Calculated properties

Task: estimate the PBE0@PBE result for a wurtzite gallium phosphide(10-10) slab (P6<sub>3</sub>mc) (t<sub>film</sub> = 13.3 Å).
Answer: calculated band gap 2.71 eV
Experimentally, GaP (P63mc) has a band gap of 2.19 eV (nanostructure, film, 10 K, photoluminescence excitation).

Task: estimate the DFT-PBE result for a sheet of W2Mo2Se6TeS.
Answer: calculated band gap 1.46 eV